Calculated properties

According to HSE12s, zeta phase Zn13Fe (+2.4% biaxial strain in the (001) plane) has a density of states within about 0.4 eV of the Fermi level of 0.210 states/eV per atom. At the hybrid DFT (HSE06) level, SnZnSSe (space group P63mc, No. 186) (-0.5% biaxial strain in the (0001) plane) shows a theoretical band gap of 1.26 eV. At the GW (G0W0 from HSE06) level, lithium barium orthosilicate (space group I-42m, No. 121) (-1% biaxial strain in the (100) plane) shows a theoretical band gap of 7.50 eV. At the DFT (r2SCAN) level, Sn5Pb2Si3 (space group Imm2) (on the lattice of Sn5Ge2Si3) shows a mean distance to the nearest neighbour of 2.584 Å and a mean distance from the Pb site to its 4 nearest neighbours of 2.790 Å. At the DFT (PBEsol) level, BiMnAsO5 (space group P-1, No. 2) shows a formation energy of -1.39 eV per atom. At the hybrid DFT (HSE06) level, Lu4GeAsSe2 (space group P2/m) shows a density of states within about 0.2 eV of the Fermi level of 0.164 states/eV per atom. According to r2SCAN+D3(BJ), Mo3VS7Se (space group Cm, No. 8) has a density of states within about 0.4 eV of the Fermi level of 0.285 states/eV per atom. At the r2SCAN+D3(BJ) level, C28H16N2 (space group C2/c, No. 15) (+3.6% shear strain between [010] and [001]) (remark: doubtful) shows a hole mass (harmonic mean over directions) of 4.813 m_e. At the DFT (PBEsol) level, Ge3SeTe2 (space group P3m1, No. 156) shows a volume of 24.7 Å³ per atom. At the r2SCAN+rVV10 level, Mo2PtS6 (space group P-3m1) (on the lattice of Zr2PtS6) shows a theoretical band gap of 0.00 eV. According to DFT (r2SCAN), Fe6PtPd (space group P-6m2, No. 187) has a density of states within about 0.2 eV of the Fermi level of 0.787 states/eV per atom, a spin polarisation near the Fermi level of -64.80 % and a largest spin moment on one atom of 3.095 μB. At the DFT (PBEsol) level, Bi6O8Te (space group R-3, No. 148) shows an electron effective mass of 0.48 electron masses. According to DFT (PBEsol), Sn2Ru5Si (space group I4/mmm, No. 139) (remark: doubtful) has a density of 10.83 g/cm³, a mean distance to the nearest neighbour of 2.632 Å, a lattice constant a of 4.250 Å, a lattice constant c of 13.09 Å and a mean distance from the Ru site to its first shell of neighbours of 2.773 Å. According to SevenNet-l3i5 (machine-learned potential), InNaS2 (space group R-3m, No. 166) has a volume of 21.6 Å³ per atom. In experiments on it, the volume is 20.76 Å³/atom (diffraction). According to PET-OMat-S (machine-learned potential), Pd3Cu3C2 (space group R32, No. 155) has a formation energy of 0.34 eV per atom. At the DFT (PBEsol) level, Al3B4P5As2 (space group Imm2, No. 44) (-1.5% biaxial strain in the (010) plane) shows an energy relative to the unstrained cell of 5.952 meV/atom and a mean in-plane stress, positive in tension of -3.833 GPa. According to PBEsol+DMFT, A15 AuNb3 has a largest lasting moment of a d shell in the paramagnet of 0.215 μB, a largest instantaneous moment of a d shell of 1.758 μB and a mass enhancement of the quasiparticles of 1.165. According to r2SCAN+rVV10, C10H14O4Pt (space group P-1, No. 2) (remark: doubtful) has an electron effective mass of 2.57 electron masses. According to SOGGA, AlAuAg2 (space group P4/mmm, No. 123) has a volume of 16.1 Å³ per atom. According to DFT (LDA), AsO2 (space group I41/amd) has a density of states within about 0.2 eV of the Fermi level of 0.321 states/eV per atom. At the SevenNet-l3i5 (machine-learned potential) level, CdCa2H6 (space group I4/mmm, No. 139) (remark: doubtful: it relaxed to a cell whose proportions differ from the given one's by over 8%) shows a bulk modulus of 41 GPa. At the hybrid DFT (HSE06) level, CoFe7 (space group Pmmm, No. 47) (on the lattice of Fe7Pt) shows a density of states within about 0.2 eV of the Fermi level of 0.438 states/eV per atom, a spin polarisation near the Fermi level of -53.28 % and a largest spin moment on one atom of 3.126 μB. According to r2SCAN+D3(BJ), Zr2PtSe3Te2S (space group Cm, No. 8) has a density of 6.232 g/cm³, a mean distance to the nearest neighbour of 2.594 Å, a lattice constant a of 14.50 Å, a lattice constant b of 3.795 Å, a lattice constant c of 9.327 Å and a β of the conventional cell of 110.6 °. According to DFT (PBEsol), BaSr2CaSb2O (space group I4mm) has an electron effective mass of 0.19 electron masses. According to BEEF-vdW, MnTaSe5 (space group P21/m, No. 11) (remark: not the ground state) has a magnetic moment of 0.53 μB per atom. According to hybrid DFT (HSE06), FeLiBr2I2 (space group C2, No. 5) (+1.5% biaxial strain in the (001) plane, other dimensions held) has an electron effective mass of 7.74 electron masses. According to DFT (PBEsol), Ge4SiC (space group P3m1, No. 156) (-3% biaxial strain in the (0001) plane) has a theoretical band gap of 0.00 eV. According to DFT (r2SCAN), Pt2Si3 (space group P63/mmc, No. 194) (+1% biaxial strain in the (10-10) plane) has a lattice constant c of 12.14 Å, a density of 9.818 g/cm³, a mean distance to the nearest neighbour of 2.467 Å, a shortest distance from Pt to its first shell of neighbours of 2.423 Å, a longest distance from Pt to its first shell of neighbours of 2.740 Å and a strain normal to the (10-10) plane of -1.115 %. In the lab, Pt2Si3 (P63/mmc) shows a = 3.841, c = 11.924 Å (film, X-ray diffraction). According to r2SCAN+rVV10, Bi2PbS4 (space group R-3m, No. 166) (-1% biaxial strain in the (0001) plane) has a strain normal to the (0001) plane of 1.075 %. According to HISS, C12Cl8N4S2 (space group C2/m, No. 12) (at 3 GPa) has a theoretical band gap of 1.38 eV. According to DFT (r2SCAN), Ga2CoFeMn2Mo2 (space group P-4m2, No. 115) (remark: doubtful: it includes the strain energy of another functional's geometry) has a formation energy of 0.09 eV per atom. At the mTASK level, InAuS2 (space group Pna21, No. 33) shows a theoretical smallest direct gap of 3.008 eV.